Simulation summary

compound  symmetry  method  mean atomic volume [Å³ per atom]  expt.
Ba2CaSi4B2O14  I-42m  r²SCAN  13.4  volume = 13.43 Å³/atom (diffraction)
Ruddlesden–Popper K2SrTa2O7  -  r²SCAN  14.4  volume = 14.42 Å³/atom (diffraction)